r2SCAN0 predicts that rocksalt AgCl (Fm-3m) has a computed energy band gap of 3.49 eV. Measurements on AgCl (Fm-3m) find a band gap of 3.2 eV (indirect).
optB86b-vdW predicts that Fe2MnGa (Fm-3m) has a lattice parameter a of 5.645 Å.
CAM-B3LYP predicts that CsSbSe2 (P2_1/c) (cell and ions relaxed in r2SCAN+rVV10) has a computed minimum direct energy gap of 4.64 eV.
vdW-DF2 gives Zr2Ga (I4/mcm) a lattice parameter a of 6.824 Å and a c of 5.580 Å. Measurements on it find a = 6.712, c = 5.443 Å (CuAl2 type).
DD-RSH-CAM gives LiH (Fm-3m) (structure relaxed at the r²SCAN level) a computed minimum direct energy gap of 5.09 eV.
B3LYP predicts that spinel Tm2CdS4 has an enthalpy of formation of -1.97 eV atom⁻¹.
DFT (PBEsol) gives rocksalt RbCl (Fm-3m) an enthalpy of formation of -1.99 eV atom⁻¹. In the lab, RbCl (Fm-3m) shows a formation enthalpy of -435.4 kJ/mol (298 K).
rev-vdW-DF2 predicts that alpha-Ti3AlC2 (remark: the same as without the splitting, since it is a metal in rev-vdW-DF2) has a highest vibrational frequency at Γ including longitudinal-transverse optical splitting of 663 cm⁻¹.
HSE06+D3 predicts that orthorhombic PbBr2 has a volume per atom of 29.4 Å^3/atom. When it is measured, the volume is 30.32 Å³/atom (diffraction).
revPBE gives TaCl5 (C2/m) (remark: it relaxed far from the starting structure) a lattice parameter a of 23.062 Å, a unit-cell edge length b of 20.703 Å, a c of 7.774 Å and a unit cell parameter beta of 91.66 degrees.
RPBE predicts that NaSb (P2_1/c) has a computed energy band gap of 0.42 eV. In the lab, it shows a band gap of 0.82 eV.
vdW-DF2 predicts that LiSrAlF6 (P-31c) has a G (polycrystalline average) of 30.3 GPa, an orientation-averaged Young's modulus of 78.0 GPa, a ν (polycrystalline) of 0.285, an elastic tensor component C11 of 98.7 GPa, an elastic tensor component C12 of 36.6 GPa and an elastic tensor component C13 of 44.3 GPa. Experimentally, LiSrAlF6 (P-31c) has a Young's modulus of 109 GPa (trigonal, 300 K).
r2SCAN+rVV10 gives LaOBr (P4/nmm) a cohesive energy (E_c) of 6.19 eV atom⁻¹.
vdW-DF2 gives LaB6 (Pm-3m) an enthalpy of formation of -0.55 eV atom⁻¹. Measurements on it find a formation enthalpy of -400.4 kJ/mol (298 K, solution calorimetry in Pt).
HSE06 hybrid DFT gives rock-salt YSb (Fm-3m) a lattice parameter a of 6.192 Å. Measurements on it find a = 6.165 Å (diffraction).
vdW-DF2, Reuss's bound, as under hydrostatic pressure predicts that KAl3(SO4)2(OH)6 (R-3m) has a bulk modulus B_0 of 54 GPa.
PBE+U gives bunsenite (NiO) (remark: in its own antiferromagnetic order) a net spin moment of 0.00 μ_B/atom.
HISS gives Ba2B10O17 (P-1) (structure relaxed at the r²SCAN level) a computed minimum direct energy gap of 8.67 eV.
PBE0 predicts that Li2WO3(TeO3) (P2_1/c) (structure relaxed at the r²SCAN level) has a computed energy band gap of 5.67 eV.
r2SCAN with spin-orbit coupling gives erlichmanite (OsS2) (structure relaxed at the r²SCAN level) a computed energy band gap of 0.08 eV. Experimentally, it has an optical gap of 2.0 eV (300 K, direct).
DFT (PBEsol) predicts that bcc Fe (Im-3m) has a Fe spin magnetic moment m_s of 2.12 Bohr magnetons. In experiments on it, the ordered moment is 2.2 μB (bcc, for Fe, 0 K, neutron diffraction).
r2SCAN meta-GGA predicts that orthorhombic CaCl2 (Pnnm) has a volume per atom of 28.3 Å^3/atom. In experiments on CaCl2 (Pnnm), the volume is 28.09 Å³/atom (diffraction).
vdW-DF-cx predicts that ZnCr2O4 (Fd-3m) has a bulk modulus B_0 of 191 GPa. When it is measured, the bulk modulus is 183.1 GPa (spinel).
B3LYP predicts that wurtzite CdSe (P6_3mc) (cell and ions relaxed in r2SCAN+rVV10) has a computed energy band gap of 1.77 eV. Experimentally, CdSe (P63mc) has a band gap of 1.7 eV (bulk).
revTPSS predicts that rhombohedral Bi2Se3 has a volume per atom of 29.6 Å^3/atom. As measured, it has a volume of 28.38 Å³/atom (diffraction).
DFT-LDA predicts that K3Ta2AsS11 (Cc) has a computed minimum direct energy gap of 1.75 eV. Experiment gives it an optical gap of 2.21 eV (powder, electronic absorption spectroscopy).
r2SCAN+D4 gives AgBiP2Se6 (R-3) an enthalpy of formation of -0.24 eV atom⁻¹.
BLYP predicts that Zn2Te3O8 (C2/c) (remark: it relaxed far from the starting structure) has an enthalpy of formation of -1.15 eV atom⁻¹. When Zn2Te3O8 (C2/c) is measured, the formation enthalpy is -1722 kJ/mol (powder, 298.15 K, acid-solution calorimetry in 5 N HCl).
r2SCAN0 predicts that Si2ON2 (Cmc2_1) has a bulk modulus B_0 of 146 GPa.
rev-vdW-DF2 gives Mn3Si (Fm-3m) an enthalpy of formation of -0.33 eV atom⁻¹. Experimentally, Mn3Si (Fm-3m) has a formation enthalpy of -25.6 kcal/mol (298 K).
r2SCAN+rVV10 with independent particles and HSE06's gap predicts that CsCl-type TlBr (Pm-3m) (cell and ions relaxed in r2SCAN+rVV10) has an electronic part of the relative permittivity (ε_el) of 5.77. As measured, TlBr (Pm-3m) has an electronic permittivity of 5.34 (290 K).
RPBE predicts that FeSi-type OsSi has a lattice parameter a of 4.809 Å. In experiments on it, a = 4.729 Å (cubic FeSi type, 300 K).